Simulation summary

According to EAM (force field), Fe$_{2}$PdPt$_{5}$ (No. 139) (remark: not the ground state) has a volume of 13.9 Å³ per atom.
According to DFT (r2SCAN), Mg$_{2}$Au$_{2}$Ag (No. 127) has a lattice constant a of 7.532 Å and a lattice constant c of 3.241 Å.
According to r²SCAN+rVV10, the (100) facet of Rb$_{2}$NiCl$_{5}$ (No. 107) (14.1 Å film) has a net moment of 0.12 μB per atom.
At the r²SCAN+SOC level, Sc4IrCu2Al (R-3m) (remark: doubtful: it includes the strain energy of another functional's geometry) shows an energy of formation of -0.59 eV per atom.
According to PET-OMAD-S (machine-learned potential), monoclinic rubidium potassium thallium iodide RbK2Tl3I6 (C2/m, monoclinic) has an energy of formation of -1.14 eV per atom.
At the RPA@r²SCAN level, BaSrCoVO$_{6}$ (No. 216) (remark: doubtful: it includes the strain energy of another functional's geometry) shows an energy of formation of -2.44 eV per atom.
At the hybrid DFT (HSE06) level, Ga replacing Au (Ga$_{\mathrm{Au}}$) (next to 5 Au, 1 Cu and 5 In) in Au$_{6}$CuIn$_{3}$ (No. 148) (1 in 24) (remark: doubtful) shows a substitution energy of 0.07 eV.
At the DFT (PBEsol) level, the (001) surface of Mg8Rh2Au (C2/m) (6.2 Å film) shows a density of states within about 0.2 eV of the Fermi level of 0.494 states/eV per atom.
According to DFT (PBEsol), neutral interstitial H (H$_{\mathrm{i}}$) in CaYPd$_{5}$Ge$_{2}$ (No. 123) (36-atom cell, from the pure elements) has a defect formation energy of -0.12 eV.
At the PBEsol+D3(BJ) level, skippenite (Bi$_{2}$Se$_{2}$Te) shows a calculated widest gap near the Fermi level of 0.679 eV and a calculated gap between filled and empty levels of 0.679 eV. In the lab, Bi2Se2Te (alloy, R-3m) shows a band gap of 0.25 eV (ARPES at 10-80 K).
According to MACE-MPA-0 (machine-learned potential), the (0001) surface of IrZn2Ge (P63/mmc) (16.4 Å film) has a surface energy of 1.05 J/m².
According to SCAN+rVV10, LaCu$_{3}$Ni$_{2}$ (No. 191) has a calculated band gap of 0.00 eV. As measured, it has a band gap of 0 eV (Haucke compound, a metal, no gap).
According to N12, the (100) facet of Ta$_{2}$VSi$_{2}$ (No. 127) (9.7 Å film) has a work function of 4.18 eV.
According to hybrid DFT (HSE06), the (110) facet of LiCaCoH$_{6}$ (No. 216) (9.4 Å film) has an ionization potential of 6.55 eV.
At the hybrid DFT (HSE06) level, In replacing Zn (In$_{\mathrm{Zn}}$) (site 2 of 4) in Hg$_{3}$Zn$_{4}$Te$_{7}$ (No. 1) (1 in 8) shows a calculated widest gap near the Fermi level of 0.724 eV and a calculated gap between filled and empty levels of 0.000 eV.
At the hybrid DFT (HSE06) level, the (001) facet of NaRuBi$_{2}$O$_{6}$ (No. 14) (4.0 Å film) (remark: not the ground state) shows a largest spin moment on one atom of 1.709 μB.
According to PBEsol+DMFT, the (110) facet of RhNiCu$_{4}$ (No. 123) (3.6 Å film) has a largest lasting moment of a d shell in the paramagnet of 0.497 μB, a largest instantaneous moment of a d shell of 1.236 μB and a mass enhancement of the quasiparticles of 1.672.
At the DFT (PBEsol) level, N replacing O (N$_{\mathrm{O}}$) (site 1 of 2) in Ba$_{2}$Ir$_{3}$O$_{9}$ (No. 197) (1 in 18) shows a substitution energy of 2.90 eV.
At the hybrid DFT (HSE06) level, Pd replacing Pt (Pd$_{\mathrm{Pt}}$) (site 1 of 3) in Zr$_{3}$Pt$_{4}$ (No. 148) (1 in 16) shows a density of states within about 0.4 eV of the Fermi level of 0.434 states/eV per atom.
At the BLYP level, Ga$_{4}$As$_{3}$N (No. 221) (remark: doubtful: it includes the strain energy of another functional's geometry) shows an energy of mixing from GaN and GaAs in the Fm-3m structure of 296.3 meV/atom.
According to r²SCAN+SOC, Cd replacing Mg (Cd$_{\mathrm{Mg}}$) (12-fold site) in Mg$_{6}$ZnIn$_{2}$ (No. 189) (1 in 18) has a density of states within about 0.4 eV of the Fermi level of 0.364 states/eV per atom.
At the MS0 level, Ni replacing W (Ni$_{\mathrm{W}}$) in delta-tungsten mononitride (No. 187) (1 in 18) (remark: doubtful: it includes the strain energy of another functional's geometry) shows a substitution energy of -1.41 eV.
At the DFT (PBEsol) level, the (100) facet of PtZn$_{3}$ (No. 139) (5.7 Å film) shows a calculated band gap of 0.00 eV.
According to DFT (PBEsol), a neutral S vacancy (next to 4 Cd) in MgCd5S2Se4 (R3) (24-atom cell, from the pure elements) has a defect formation energy of 2.88 eV.
According to hybrid DFT (HSE06), Ca$_{2}$Sn$_{2}$SeS$_{3}$ (No. 139) has an energy of mixing from CaSnS2 and CaSnSe2 in the P4/mmm structure of 4.031 meV/atom.
According to DFT (r2SCAN), Bi$_{4}$SeTe$_{5}$ (No. 44) has a density of 7.767 g/cm³, a mean distance to the nearest neighbour of 3.078 Å, a lattice constant a of 4.397 Å, a lattice constant b of 6.381 Å, a lattice constant c of 23.67 Å and a mean distance from Bi to its 6 nearest neighbours of 3.196 Å.
At the DFT (r2SCAN) level, V7Si (I4/mmm) shows a density of states within about 0.2 eV of the Fermi level of 1.284 states/eV per atom.
At the r²SCAN+D3(BJ) level, the (100) facet of Na$_{2}$CN$_{2}$ (sodium carbodiimide) (No. 12) (14.2 Å film) shows a calculated smallest direct gap of 3.291 eV.
According to DFT (r2SCAN), Cs$_{2}$NaCrF$_{6}$ (No. 225) has a net moment of 0.30 μB per atom.
At the HSEsol+SOC level, Pb6S5Te (P2/m) (remark: doubtful: the gap is so narrow that the bands may be crossed or inverted) shows a calculated smallest direct gap of 0.079 eV.
According to DFT-LDA, a neutral vacancy on the Ga sublattice (V$_{\mathrm{Ga}}$) (site 3 of 3) in Ga$_{6}$AlAs$_{7}$ (No. 44) (28-atom cell, from the pure elements) (remark: doubtful: it includes the strain energy of another functional's geometry) has a defect formation energy of 3.55 eV.
According to MACE-MPA-0 (machine-learned potential), Ti$_{2}$Nb$_{4}$Ni$_{9}$ (No. 8) has a volume of 13.5 Å³ per atom.